{"compound": "Ga3P2As(11-20) surface", "space_group": "P3m1", "system": "slab thickness = 7.8 Å", "method": "DFT (r2SCAN)", "calculated band gap [eV]": 1.40}
{"compound": "RuNi7Si4", "space_group": "C2/m", "system": "(100) surface, 5.1 Å film", "method": "DFT-PBEsol", "surface energy γ [J m⁻²]": 2.33}
{"compound": "Zr6Co4GeSi5", "space_group": "Cm", "system": "V substituting for Zr (site 5 of 6), 16.7% V", "method": "DFT-PBEsol", "density of states N(E) averaged over approximately EF ± 0.4 eV [states/eV per atom]": 0.718}
{"compound": "L12 NbRu3(111) surface", "system": "slab thickness = 4.5 Å", "method": "DFT-PBE", "work function [eV]": 4.68}
{"compound": "ZrSb", "system": "slab cut parallel to the (001) plane, with a thickness of about 8 Å", "method": "DFT-PBE", "work function [eV]": 3.90}
{"compound": "NiAs-type SnCu", "space_group": "P63/mmc", "method": "MACE-MPA-0 (machine-learned potential)", "formation enthalpy [eV/atom]": -0.02}
{"compound": "A-type Lu2O3", "space_group": "P-3m1", "system": "substitutional Pb impurity at the Lu site (Pb_Lu), -1.5% biaxial strain in the (0001) plane, 1/12 doping", "method": "DFT-PBE", "remark": "doubtful", "total spin magnetic moment of the cell [μB]": 0.928}
{"compound": "WMo3S8", "space_group": "Pmm2", "system": "Sc substituting for Mo (site 2 of 3), 1 in 6", "method": "hybrid DFT (HSE06)", "remark": "doubtful: the moment doesn't fit the electron count, so bands are partly filled on this k-mesh", "total spin magnetic moment of the cell [μB]": 2.5, "maximum site-projected spin moment [μB]": 0.570}
{"compound": "TiMn2Sn", "space_group": "Ama2", "method": "MACE-MPA-0 (machine-learned potential)", "cell volume per atom [Å3/atom]": 15.8}
{"compound": "PbCdTe2(11-20) surface", "space_group": "R-3m", "system": "slab thickness = 4.5 Å", "method": "DFT (LDA)", "calculated Eg^dir [eV]": 1.312}
{"compound": "rutile (TiO2)", "system": "(100) face, slab thickness = 9.2 Å", "method": "DFT-PBEsol", "electron affinity (EA) [eV]": 5.26, "observed": "TiO2 (rutile, P42/mnm): electron affinity = 3.9 eV (approximate)"}
{"compound": "RhCo2", "system": "(001) film, about 12 Å thick ({110} on the underlying cubic axes), with Ru for the outermost Co", "method": "DFT-PBEsol", "density of states N(E) averaged over approximately EF ± 0.2 eV [states/eV per atom]": 1.463, "spin polarization P close to the Fermi level [%]": -12.77, "maximum site-projected spin moment [μB]": 1.705}
{"compound": "K4HfZrF12", "space_group": "C2", "method": "DFT-PBEsol", "remark": "doubtful", "me* [m_e]": 6.23}
{"compound": "SnCO4", "space_group": "I-4", "system": "(100) surface, 9.7 Å film", "method": "DFT (r2SCAN)", "IP [eV]": 8.76}
{"compound": "SnGeS2Se2", "space_group": "Pm", "system": "two-dimensional crystal, 1L nanosheet", "method": "revPBE+D3(BJ)", "remark": "doubtful", "IP [eV]": 5.73}
{"compound": "TlInS2-II", "method": "DFT-PBEsol", "cell volume per atom [Å3/atom]": 23.3, "observed": "volume = 23.39 Å³/atom (diffraction)"}
{"compound": "rock-salt PbSe", "system": "neutral Pb on the Se site (Pb_Se), 32-site supercell", "method": "DFT-PBE", "avg. 1NN radial relaxation around the defect (+ outward, − inward) [Å]": 0.096, "maximum displacement of a host atom from its unrelaxed position [Å]": 0.096}
{"compound": "TaW2N3", "space_group": "P-62c", "system": "(10-10) surface, 13.0 Å film", "method": "DFT-PBE", "work function [eV]": 4.35}
{"compound": "Sn2Si4C5Ge", "space_group": "P3m1", "method": "MACE-MPA-0 (machine-learned potential)", "formation enthalpy [eV/atom]": 0.32}
{"compound": "TiV2MoSi8", "space_group": "Pmm2", "method": "WC", "density of states N(E) averaged over approximately EF ± 0.4 eV [states/eV per atom]": 0.513}
{"compound": "TlBi2", "space_group": "P6/mmm", "system": "substitutional Ag impurity at the Tl site (Ag_Tl), 1 in every 12 substituted", "method": "DFT-PBE", "unit-cell edge length a [Å]": 5.716, "lattice constant c [Å]": 3.401, "average of the 14 shortest interatomic distances from the doping site [Å]": 3.617, "volumetric strain based on volume per atom [%]": -1.240}
{"compound": "In2GaSb3", "space_group": "Imm2", "method": "DFT (LDA)", "remark": "doubtful: it includes the strain energy of another functional's geometry", "formation enthalpy [eV/atom]": -0.08}
{"compound": "Co3Ir", "space_group": "Pm-3m", "method": "DFT-PBEsol", "bulk modulus [GPa]": 227}
{"compound": "PtNiSi2", "space_group": "Pmn21", "method": "CHGNet 0.3.0 (machine-learned potential)", "cell volume per atom [Å3/atom]": 13.9}
{"compound": "GeSiCSn", "space_group": "P3m1", "system": "neutral Si vacancy (V_Si) (next to 1 C), 32-site supercell", "method": "DFT (LDA)", "calculated highest occupied to lowest unoccupied eigenvalue gap [eV]": 0.000}
{"compound": "chalcopyrite CdGeAs2", "space_group": "I-42d", "system": "(110) surface, 8.4 Å film", "method": "HSE06+D3(BJ)", "electron affinity (EA) [eV]": 4.15}
{"compound": "LaCuOSe(100) surface", "space_group": "P4/nmm", "system": "slab thickness = 8.0 Å", "method": "r²SCAN+D4", "IP [eV]": 3.63}
{"compound": "TaNb2C3(010) surface", "space_group": "Immm", "system": "slab thickness = 4.4 Å", "method": "DFT (r2SCAN)", "remark": "doubtful: it includes the strain energy of another functional's geometry", "surface energy γ [J m⁻²]": 1.68}
{"compound": "Sc4Al3N7", "space_group": "R-3m", "method": "DFT (r2SCAN)", "formation enthalpy [eV/atom]": -1.82}
{"compound": "β-Zn2V2O7", "space_group": "C2/m", "method": "hybrid DFT (HSE06)", "calculated band gap [eV]": 3.41}
{"compound": "BeTe", "space_group": "F-43m", "system": "substitutional Se impurity at the Te site (Se_Te), 1 in every 16 substituted", "method": "DFT-PBEsol", "calculated largest energy gap near the Fermi level [eV]": 1.835, "calculated highest occupied to lowest unoccupied eigenvalue gap [eV]": 1.835, "observed": "undoped BeTe (F-43m): band gap = 2.8 eV"}
{"compound": "ordered PtS0.5Se1.5", "space_group": "Pm", "system": "substitutional Rh impurity at the Pt site (Rh_Pt) (next to 2 S and 4 Se), 1 in every 8 substituted", "method": "rev-vdW-DF2", "unit-cell edge length a [Å]": 4.929, "lattice parameter b [Å]": 3.727, "lattice constant c [Å]": 6.455, "average of the 6 shortest interatomic distances from the doping site [Å]": 2.462, "volumetric strain based on volume per atom [%]": -1.099}